Comparing methods with experiment: lattice constant c

ThPtAl (P-62m). Calculations give 4.166 Å with r2SCAN. In the lab it is 4.154 Å (Fe2P type, along c).

Ce2Ni5C3 (P4/mbm). Calculations give 3.843 Å with PBEsol. Experiment gives 3.979 Å (tetragonal).

KMo3S3 (P63/m). Calculations give 4.396 Å with PBEsol and 4.367 Å with LDA. Measurements give 4.41 Å.

α-TeO2. Calculations give 7.446 Å with PBEsol and 7.628 Å with PBE. Measurements give 7.61 Å (powder X-ray diffraction), 7.613 Å (paratellurite, tetragonal), 7.626 Å (paratellurite, single crystal) and 7.615 Å (tetragonal, powder, XRD Rietveld refinement).

BaAgP (P63/mmc). Calculations give 8.947 Å with r2SCAN, 8.921 Å with HSE06 and 8.842 Å with PBEsol. In the lab it is 8.828 Å (X-ray diffraction).

zircon-type YVO4. Calculations give 6.269 Å with HSE06, 6.312 Å with PBE, 6.263 Å with PBE0, 6.296 Å with r2SCAN and 6.186 Å with LDA. In the lab it is 6.292 Å (zircon type), 6.287 Å (powder XRD) and 6.29 Å (zircon).

BaNi2V2O8 (R-3). Calculations give 22.59 Å with PBEsol, 22.98 Å with PBE+U and 23.01 Å with HSE06. Experiment gives 22.3 Å.

LuZrSb (I4/mmm). Calculations give 16.24 Å with PBE. In the lab it is 15.952 Å (powder X-ray diffraction).